| Compound | Symmetry | Case | Theory | V/N [Å^3/atom] | experiment |
|---|---|---|---|---|---|
| zinc blende SiGe | F4̄3m, No. 216 | - | AM05 | 21.3 | - |
| ZrSi₃C₂Ge₂ | R3m, No. 160 | under 4 GPa pressure | PBEsol | 14.4 | - |
| B2 ScPt | Pm3̄m, No. 221 | - | revPBE | 18.3 | volume 17.45 Å³/atom (diffraction) |
| Li₂AuGe | F4̄3m, No. 216 | - | PBEsol | 14.7 | volume 14.68 Å³/atom (diffraction) |